Computed values

crystal	symmetry	system	measured	functional	atomic volume [Å3/atom]
monoclinic Ba2InSn3	Cm	-	-	GGA-PBEsol	32.0
NbP2	C2/m	+0.5% biaxial strain in the (001) plane	-	AM05	15.6
tetragonal YHfZr2	P4/mmm	-	-	HISS+SOC	25.5
BaNb2O6	C2/m	-	BaNb2O6 (P21/c): volume = 13.86 Å³/atom (diffraction)	HISS	15.5
LuBiO3	R-3	at 8 GPa	-	PET-OMAD-S (machine-learned potential)	13.4
FeIr2Rh	I-4m2	at 2 GPa	-	r²SCAN	13.6
orthorhombic PbV2O6	C222	-	-	MACE-MPA-0 (machine-learned potential)	15.9
tetragonal CrMoNi8	P4/m	-	-	TM	10.9
trigonal Mo3S3Se2Te	P3m1	+0.8% uniaxial strain along [1-100]	-	BEEF-vdW	21.7
trigonal In4Ga2Sb5As	P3m1	-	-	PET-OMat-S (machine-learned potential)	33.2
cubic MgCuSn	F-43m	-	volume = 20.09 Å³/atom (diffraction)	GGA-PBEsol	19.4
rhombohedral ordered K0.5Na0.5PbBr3	R3	+2.4% uniaxial strain along [1-100]	-	r²SCAN	36.2
cubic NbIrCo4	F-43m	-	-	SOGGA	11.8
Y2PdAg	P4/mmm	-1% biaxial strain in the (110) plane	-	DFT-LDA	20.9
monoclinic LaS2	C2/m	-	LaS2 (Pnma): volume = 22.93 Å³/atom (diffraction)	r²SCAN	26.1
tetragonal La6InAgZn4	I4/mmm	-1.2% uniaxial strain along [001]	-	PET-OMat-S (machine-learned potential)	27.6
LaYBi2	R-3m	-	-	HSE12	33.9
tetragonal NbGeP	P4/nmm	-	-	PET-MAD-S 1.6 (machine-learned potential)	16.1
orthorhombic ZrMo5	Cmmm	-	-	PET-OMAD-S (machine-learned potential)	16.1
trigonal YScInN3	P3m1	-	-	DFT-LDA	12.3
monoclinic BaAs3	P21/c	-	-	rev-vdW-DF2	29.5
monoclinic Ta5Cu	P2/m	-	-	EAM (force field)	17.1
TaRuAl	I4mm	-	-	MS2	15.1
orthorhombic ordered Cd0.2Mg0.8Se0.8Te0.2	Imm2	-	-	GGA-PBEsol	27.8
hexagonal Be5Sc	P6/mmm	-	-	HSE	10.4
trigonal RbPtO6Cl	P312	-1% uniaxial strain along [0001]	-	r²SCAN	14.5
tetragonal Y4RuAg3	P4/mmm	-	-	PET-OMat-S (machine-learned potential)	23.0
hexagonal Ti2PtPdIn2	P-6m2	-	-	BEEF-vdW	17.9
orthorhombic LiRh2Ge	Immm	-	-	GGA-PBEsol	12.4
monoclinic La2YCu3O6	C2/m	-	-	GGA-PBEsol	16.8
tetragonal Rb2CsIrCl6	I4/m	-	-	HSE	33.0
tetragonal LiAlI4	I-4	-1.5% biaxial strain in the (100) plane	-	r2SCAN+D3(BJ)-ATM	38.5